Computed values

Within r2SCAN+D3(BJ), Sn5S3Se7 (P3m1) (+3% biaxial strain in the (0001) plane) is found to have a theoretical band gap Eg of 0.83 eV. Within PBEsol, a 2D sheet of SnSe2 (with the lattice vectors of PtSe2) is found to have an IP of 5.68 eV. GaAl2Sb3 (Imm2) ([010] axis strained uniaxially by +2.25%) was studied in mBJ, where its hole effective mass (harmonic mean over directions) equals 0.191 m_0. 8H-ZnS (under 4 GPa) was studied in LDA, where its hole effective mass (harmonic mean over directions) equals 0.405 m_0. Measurements on ZnS (phase not stated) at ambient pressure find a hole mass of 0.59 m_e. Within PBEsol, TaCo2 (Fd-3m) is found to have a bulk modulus B0 of 272 GPa. Ru2CoCu (Pmm2) was studied in PBEsol, where its average DOS within approximately ±0.2 eV of the Fermi level equals 1.197 states/eV per atom, its Fermi velocity averaged over the Fermi surface equals 2.509 10⁵ m/s, its spin polarization near the Fermi level equals -22.87 %, its largest on-site spin moment equals 1.295 μB, its orientationally averaged unscreened plasma frequency equals 4.731 eV and its direction-averaged ρλ equals 7.726 10⁻¹⁶ Ω m². NbTa2O6 (P-3m1) (+2.4% equibiaxial strain in (0001), other strain components zero) was studied in PBE, where its average distance from each atom to its closest neighbor equals 2.118 Å, its min. Ta–1NN distance equals 2.037 Å and its d_max from Ta to its first coordination shell equals 2.264 Å. Within HSE06, a 2D sheet of ordered Ge0.5Sn0.5Se2 is found to have a theoretical minimum direct band gap of 0.998 eV. SnGeSi14 (P-42m) (+0.8% biaxial strain in the (001) plane) was studied in PBE, where its lattice parameter a equals 5.599 Å, its lattice constant c equals 11.04 Å, its ρ equals 2.805 g/cm^3, its average distance from each atom to its closest neighbor equals 2.399 Å, its min. Si–1NN distance equals 2.378 Å and its d_max from Si to its first coordination shell equals 2.557 Å. Fe2Ni3 (R-3m) ((0001) in-plane biaxial strain of +1.5%) was studied in PBE, where its average DOS within approximately ±0.2 eV of the Fermi level equals 1.137 states/eV per atom, its spin polarization near the Fermi level equals -69.56 % and its largest on-site spin moment equals 2.555 μB. rocksalt CsCl (Fm-3m) (under 6 GPa) was studied in PBEsol, where its lattice parameter a equals 6.405 Å, its ρ equals 4.255 g/cm^3, its average distance from each atom to its closest neighbor equals 3.203 Å, its min. Cl–1NN distance equals 3.203 Å, its d_max from Cl to its first coordination shell equals 3.203 Å and its change in cell volume equals -20.02 %. Measurements on CsCl (halite type, Fm-3m) at ambient pressure find a = 7.02 Å (high-temperature phase) and a density of 3.23 g/cm³ (high-temperature phase). Within SCAN, WGeO4 (R-3m) (remark: doubtful: it includes the strain energy of another functional's geometry) is found to have a ΔEf of -1.69 eV atom⁻¹. Within PET-MAD-S 1.6 (machine-learned potential), Nb3Mo3PtAl (Pmm2) is found to have a bulk modulus B0 of 188 GPa. Within vdW-DF-cx, InPb4Te5 (I4/mmm) (remark: doubtful: the k-mesh, or the interpolation on it, may be too coarse) is found to have an average DOS within approximately ±0.2 eV of the Fermi level of 0.167 states/eV per atom. Within PBE, Be5ZnO6 (Cm) ((001) in-plane biaxial strain of +1%) is found to have a d_max from Be to its first coordination shell of 1.750 Å and a lattice strain perpendicular to the (001) planes of -0.510 %. Within LDA, CaMnSi (P4/nmm) ([001] axis strained uniaxially by +0.75%) is found to have a net magnetic moment μ of 0.62 μ_B/atom. Within r2SCAN, Hf2Ti2CN3 (Cm) (+0.8% biaxial strain in the (001) plane) is found to have a cell volume per atom of 10.9 Å^3/atom. Within PBEsol, AuCu5Sn6 (P-3m1) is found to have a lowest zone-center optical phonon frequency (negative if imaginary) of 48.94 cm-1. Mg2TiGeO6 (R3) was studied in PBE, where its hole effective mass (harmonic mean over directions) equals 1.621 m_0. ordered W0.5Mo0.5 (Ama2) was studied in LDA, where its theoretical band gap Eg equals 0.00 eV. Within LDA, Al4N3P (Pm) (remark: doubtful: it includes the strain energy of another functional's geometry) is found to have a ΔEf of -1.18 eV atom⁻¹. Within PBE, CoZnO2 (P3m1) (+0.75% biaxial strain in the (0001) plane) (remark: not the ground state; doubtful) is found to have an average DOS within approximately ±0.2 eV of the Fermi level of 0.358 states/eV per atom and a spin polarization near the Fermi level of -95.91 %. Within PET-OMat-S+D3(BJ) (machine-learned potential), GaAl6As6Sb (R3m) is found to have a lowest zone-center optical phonon frequency (negative if imaginary) of 35.88 cm-1. Al2AsSb (Pmn21) (-4.5% uniaxial strain along [010], other dimensions held) was studied in PBEsol, where its lowest zone-center optical phonon frequency (negative if imaginary) equals 49.27 cm-1. wurtzite CdS was studied in PET-OMAD-S+D3(BJ) (machine-learned potential), where its cell volume per atom equals 24.0 Å^3/atom. Experimentally, it has a volume of 25.12 Å³/atom (diffraction). Within rev-vdW-DF2, NiPS3 (C2/m) (+0.5% biaxial strain in the (001) plane) is found to have a cell volume per atom of 18.2 Å^3/atom. PbGe2C (P-6m2) was studied in PBE (remark: doubtful: differences from other cells or methods may come from unequal k-meshes, smearings or other settings; without LO-TO splitting), where its highest Γ-point phonon frequency equals 579 cm-1. Zr2Ti2CoPt (C2/m) ((100) in-plane biaxial strain of +1%) was studied in PET-OMat-S (machine-learned potential), where its cell volume per atom equals 17.4 Å^3/atom. Within PBE, Li3Sb (Fm-3m) is found to have a static relative permittivity of 22.7. ordered Sn0.5Ge0.5Se0.25Te0.75 (Pm) ((001) in-plane biaxial strain of +0.5%) was studied in r2SCAN+rVV10, where its cell volume per atom equals 29.4 Å^3/atom. Within rev-vdW-DF2, Sc2Ge2Te5 (P-3m1) ((0001) in-plane biaxial strain of -0.75%) is found to have a theoretical minimum direct band gap of 0.771 eV. cubic KBH4 (F-43m) (+2% uniaxial strain along [110]) was studied in PBE, where its lowest zone-center optical phonon frequency (negative if imaginary) equals 153.0 cm-1, its relative permittivity εr (electronic contribution, averaged over directions) equals 2.286 and its direction-averaged n(0) equals 1.512. In the lab, unstrained KBH4 (cubic, F-43m) shows a refractive index of 1.494 (at 589 nm).